rev-vdW-DF2 predicts that hexagonal LaTeCl [P6_3mc, hexagonal] has a C13 of 34.02 GPa, a C33 of 63.92 GPa, a C44 of 20.59 GPa and a polycrystalline Poisson's ratio ν (Hill average) of 0.327.
HSEsol predicts that B2 iron monoaluminide has a magnetic moment of 0.4 μ_B/atom.
GGA-PBEsol gives cubic In3AlPd2 [Pn-3m, cubic] a ΔEf of -0.4 eV per atom.
r²SCAN+D3(BJ)-ATM gives wurtzite gallium monophosphide [P6_3mc, hexagonal] (+1.5% (10-10) biaxial strain) a static εr of 11. Experimentally, unstrained GaP (F-43m) has a static permittivity of 11.11.